First-principles data

With r2SCAN-L, we obtain for RhAuCd$_{4}$ (P4/mmm) a volume of 22.7 Å³ per atom.
Calculations on Sr$_{2}$FeCuO$_{4}$ (C2/m) (2/2 SL) with DFT-PBEsol (remark: not the ground state) yield a ΔH$_{f}$ of -1.91 eV/atom.
Calculations on PdCuTe$_{4}$ (P2/m) with rSCAN (remark: doubtful: it includes the strain energy of another functional's geometry) yield a ΔH$_{f}$ of -0.16 eV/atom.
Calculations on ZnAsP (R3m) with DFT-HSE06 yield a density of states N(E) averaged over approximately E$_{F}$ ± 0.4 eV of 0.268 states/eV per atom.
Calculations on LaAgCdP$_{2}$ (P3m1) with PET-OMat-S (machine-learned potential) yield a volume of 22.7 Å³ per atom.
Calculations on BeHgSiGeAs$_{4}$ (I-4) (3/3 SL) with DFT-HSE06 yield a crystal density of 5.810 g/cm3, a nearest-neighbor distance averaged over all atoms of 2.358 Å, an a-axis length of 5.616 Å, a lattice constant c of 33.16 Å, an avg. distance from Si to its 4 NNs of 2.370 Å and an avg. distance from Ge to its 4 NNs of 2.447 Å.
With DFT-r2SCAN, we obtain for Hf$_{4}$AgHgN$_{2}$ (P-6m2) (1/1 SL) a volume of 16.3 Å³ per atom.
With DFT-HSE06, we obtain for RbBaP (F-43m) a hole effective mass m$_{h}$* harmonically averaged over directions of 1.187 m₀.
Calculations on TiTaBi (P4/nmm) with rev-vdW-DF2 (remark: doubtful: the average over energy may be far from the value at the Fermi level itself, and can even change the other way) yield a density of states N(E) averaged over approximately E$_{F}$ ± 0.4 eV of 0.734 states/eV per atom.
With HISS+SOC, we obtain for LaCoGe2Si (I4mm) a computed band-gap energy of 0.00 eV.
Calculations on ordered In$_{0.5}$Ga$_{0.5}$P (Cmmm) (1/1 SL) with DFT-PBEsol yield a computed band-gap energy of 0.96 eV. Experimentally, In0.5Ga0.5P (phase not stated) has a band gap of 1.83 eV (p-type).
With WC, we obtain for PdAgAuSe (Amm2) (1/1 SL) a computed band-gap energy of 0.00 eV.
With DFT-r2SCAN, we obtain for HfVNi$_{2}$Ge$_{2}$ (Pmm2) (2/2 SL) a net spin moment of 0.29 Bohr magnetons per atom.
With DFT-HSE06, we obtain for Ir$_{4}$CoPtNi$_{2}$ (P-4m2) (2/2 SL) a volume of 12.8 Å³ per atom.
Calculations on W$_{4}$BC (P2/c) (1/1 SL) with PET-MAD-S 1.6 (machine-learned potential) yield a shear modulus (VRH average) of 150.1 GPa, an E$_{VRH}$ of 387.6 GPa, a Γ-point frequency of the computational cell's topmost phonon branch of 803.4 1/cm, a Poisson's ratio from the Hill-averaged bulk and shear moduli of 0.291, an isotropic aggregate V$_{P}$ of 5.559 km s⁻¹ and a polycrystalline transverse sound velocity of 3.016 km s⁻¹.
With DFT (LDA), we obtain for tetragonal germanium phosphide a volume of 17.5 Å³ per atom. When GeP (C2/m) is measured, the volume is 20.75 Å³/atom (90 K, diffraction).